Calculated properties

Task: estimate the HSEsol result for Al3Ga2In3P8 (Cm).
Answer: computed energy gap 2.00 eV

As measured, bulk Rh (Fm-3m) has a band gap of 0 eV (a metal, no gap).
Q: What does LDA give for a (0001) slab of hexagonal close-packed rhodium metal (slab thickness = 15.2 Å)?
A: The computed energy gap is 0.00 eV.